Calculated properties

| compound | symmetry | system | theory | remark | result | expt. |
|---|---|---|---|---|---|---|
| XA-type CoFe2Si | - | - | HSE | - | net magnetic moment μ 1.64 μB per atom | saturation moment per atom = 1.22 μB (polycrystal, 5 K, SQUID magnetometry at 5 T) |
| BrCN | P4/nmm | - | DFT-LDA | - | direction-averaged hole mass m_h (harmonic mean) 1.715 m₀ | - |
| Ge2NiPd | P2_1/m | - | GGA-PBEsol | - | cell volume per atom 14.5 Å^3/atom | - |
| ordered Mg0.25Hg0.5Zn0.25Te | I-4 | - | MACE-MPA-0 (machine-learned potential) | - | cell volume per atom 34.5 Å^3/atom | - |
| IrNO2F6 | Cmmm | - | MS1 | - | net magnetic moment μ 0.20 μB per atom | - |
| BaO9Si4 | C2 | - | HSE | - | Ba-site bond length averaged over the 7 nearest neighbours 2.693 Å | - |
| pyrite N2Pt | - | uniaxial [001] strain of +0.5% | HSE06+BSE | - | 589 nm refractive index with excitonic contributions included 4.661 | - |
| GePbPt2Sr | P4/nmm | - | DFT-LDA | doubtful: it includes the strain energy of another functional's geometry | ΔH_f -0.67 eV per atom | - |
| Cl6Hf2Na | P-31m | - | v2-sregTM | - | mean density of states in a window of roughly ±0.2 eV centred on E_F 0.860 states/eV per atom | - |
| ordered SrAgP0.5Sb0.5 | P-6m2 | at p = 0.5 GPa | r²SCAN | - | dilatation ΔV/V -0.983 % | - |
| PtS8TiZr2 | P2/m | uniaxial [010] strain of +2.4% | HSE06+D3 | - | calculated energy band gap 1.24 eV | - |
| CdNi5 | Cmmm | - | HSE | - | mean density of states in a window of roughly ±0.2 eV centred on E_F 0.349 states/eV per atom; spin polarization around the Fermi energy -33.29 %; maximum atom-resolved spin moment 0.935 μB | - |
| PbMgF4 | Cmcm | - | B1WC | - | calculated E_g^dir 6.482 eV | - |
| Sr2Pt3CdSb4 | P-4m2 | - | GGA-PBEsol | - | mean density of states in a window of roughly ±0.2 eV centred on E_F 0.274 states/eV per atom | - |
| Co3Fe3Pt2 | Fmmm | - | N12 | doubtful: it includes the strain energy of another functional's geometry | ΔH_f -0.07 eV per atom | - |
| MnPtTiZn | I-4m2 | - | GGA-PBEsol | - | mean density of states in a window of roughly ±0.4 eV centred on E_F 0.961 states/eV per atom; max. Γ phonon freq. (computed cell) 261.9 cm-1; maximum atom-resolved spin moment 2.653 μB | - |
| Sc2SiTe5Y3 | C2/m | +1.6% equibiaxial strain in (010), other strain components zero | r2SCAN+D3(BJ) | - | mean density of states in a window of roughly ±0.4 eV centred on E_F 0.312 states/eV per atom; strain energy 6.639 meV per atom; average in-plane normal stress (+ tensile, − compressive) 2.167 GPa | - |
| Li2GeO3 | Cc | - | rigid-ion Morse (force field) | without LO-TO splitting | top zone-centre optical mode 897 cm-1 | - |
| ordered Ba0.5Ca0.5HgAs | P-3m1 | - | r2SCAN+D3(BJ) | - | mean density of states in a window of roughly ±0.2 eV centred on E_F 0.350 states/eV per atom | - |
| Ba2TcSe4 | I4/mmm | +2.4% biaxial strain in the (100) plane, other dimensions held | vdW-DF-cx | - | mean density of states in a window of roughly ±0.2 eV centred on E_F 0.681 states/eV per atom | - |
| HfMgO7Si2 | C2 | - | HSE | - | calculated energy band gap 6.76 eV | - |
| cuprite Cu2O | - | sheared by +4.5% between the [110] and [001] axes | HSE | - | average distance from each atom to its closest neighbor 1.853 Å; min. O–1NN distance 1.850 Å; longest O–neighbour distance in the first coordination sphere 1.859 Å | - |
| GdKTe2 | R-3m | - | PBEsol+SOC | - | calculated energy band gap 0.24 eV | - |
| C6H3F3 | C2/c | at p = 3 GPa | HSE06+D3 | - | longest H–neighbour distance in the first coordination sphere 1.077 Å; dilatation ΔV/V -15.60 % | - |